Computed values

M'-LuTaO4 | LDA | volume 11.4 Å³ per atom; vs experiment: volume 11.92 Å³/atom (diffraction)
MgSc2GeN4 (space group I-42m, #121), at the lattice parameters of MgSc2SiN4 | r2SCAN | mean distance to the nearest neighbour 1.941 Å | mean distance from the Ge site to its 4 nearest neighbours 1.864 Å
NbTa2C2 (space group R-3m) | SG4 | formation energy -0.68 eV per atom
CaCd2ZnSe4 (space group R3m, #160) | PBEsol | volume 28.0 Å³ per atom
FePTe (space group P21/c, #14) | MACE-MPA-0 (machine-learned potential) | formation energy -0.29 eV per atom
Sr2PtZn3 (space group R-3m) | MACE-MPA-0 (machine-learned potential) | elastic constant C44 23.87 GPa | Poisson's ratio (Hill average) 0.316 | longitudinal speed of sound in a polycrystal 3.322 km/s | transverse speed of sound in a polycrystal 1.723 km/s | elastic Debye temperature 207.3 K
ScAgGa2 (space group P4/mmm, #123) | OFR2 | volume 17.1 Å³ per atom
LaLiAuAg (space group R3m, #160), at the lattice parameters of LaPdAuAg | r2SCAN (remark: doubtful: two programs disagree under PBEsol) | resistivity times mean free path, ρλ (along c) 21.54 10⁻¹⁶ Ω m²
MgIn2SiO6 (space group R-3, #148) | RS-DDH | calculated smallest direct gap 4.613 eV
SrCO3 (space group R3m, #160), +2% [1-100] uniaxial strain | r2SCAN+D3(BJ)-ATM | volume 12.7 Å³ per atom; vs experiment: unstrained SrCO3 (Pnma): volume 12.76 Å³/atom (diffraction)
ZrSnBr8 (space group P2, #3) | optB88-vdW | volume 32.5 Å³ per atom
SnSi5C6 (space group P3m1, #156), -0.8% (0001) biaxial strain | PBEsol | lowest optical phonon at the zone centre (negative if imaginary) 92.50 cm⁻¹ | mean lattice thermal conductivity at 300 K 160.3 W/(m K) | lattice thermal conductivity across the c axis at 300 K 210.0 W/(m K) | mean lattice thermal conductivity at 300 K with a single isotope of each element 199.0 W/(m K)
HfTaGe (space group Fmmm) | r2SCAN | formation energy -0.53 eV per atom
ZrAuZn (space group P63/mmc, #194) | HSE06 | calculated band gap 0.00 eV
SrTl2Sb2 (space group R-3m, #166) | PBEsol | calculated band gap 0.00 eV
PbCdSn2Sb4 (space group I-4, #82), -0.8% (001) biaxial strain | PET-OMat-S (machine-learned potential) | energy relative to the unstrained cell 0.540 meV/atom | mean in-plane stress, positive in tension -0.267 GPa
TiNb3S5Se3 (space group P3m1, #156) | r2SCAN+rVV10 (remark: without LO-TO splitting) | highest zone-center phonon 398 cm⁻¹
Ba2ScBiO6 (space group R-3, #148) | optPBE-vdW | lowest optical phonon at the zone centre (negative if imaginary) 22.20 cm⁻¹
CsNaSe (space group P-6m2, #187) | vdW-DF-cx | electron effective mass 0.25 electron masses
FeNiAs (space group P-62m) | PBEsol (remark: not the ground state; doubtful: the cells may be in different spin or electronic states, so their differences needn't come from the stated change) | density of states within about 0.4 eV of the Fermi level 0.803 states/eV per atom
InGa3Al3P7 (space group R3m, #160), at the lattice parameters of InGa3Al3As7 | HSE06 | calculated band gap 1.54 eV
InPtAl5 (space group P4/mmm, #123) | HSE06 (remark: doubtful: it includes the strain energy of another functional's geometry) | formation energy -0.29 eV per atom
scheelite SrWO4 (space group I41/a, #88), +1.6% axial strain along [110] at fixed cross-section | r2SCAN | calculated band gap 4.95 eV
PbSn4O9 (space group C2, #5) | DD-PBE0 | calculated band gap 4.46 eV
Li2PbGeS3Se (space group Cm) | optPBE-vdW | formation energy -0.92 eV per atom
Nb2AlC (space group R-3m, #166), biaxially strained by +3% in the (0001) plane, cell otherwise fixed | HSE06 | density of states within about 0.2 eV of the Fermi level 0.405 states/eV per atom | mean Fermi velocity 5.329 10⁵ m/s | energy relative to the unstrained cell 31.50 meV/atom | mean in-plane stress, positive in tension 10.75 GPa
WMoRu4Ag2 (space group Amm2) | LDA | density of states within about 0.2 eV of the Fermi level 1.006 states/eV per atom
L10 MnPd (space group P4/mmm) | optB88-vdW (remark: not the ground state) | calculated band gap 0.00 eV
ordered SrS0.5Te0.5 (space group P4/mmm, #123) | DD-RSH-CAM | calculated band gap 3.19 eV
ordered Mg0.8Hg0.2O (space group I4/m, #87) | SevenNet-0 (machine-learned potential) | shear modulus (Hill average) 65.03 GPa | Young's modulus (Hill average) 170.5 GPa | elastic constant C11 208.4 GPa | elastic constant C12 101.6 GPa | elastic constant C13 126.1 GPa | elastic constant C33 240.5 GPa
GeSi5 (space group I-4m2, #119), -3% [110] uniaxial strain | r2SCAN | volume 20.2 Å³ per atom
ordered Ag2ZnSiSe3.5S0.5 (space group P1, #1) | PBEsol | bulk modulus 60 GPa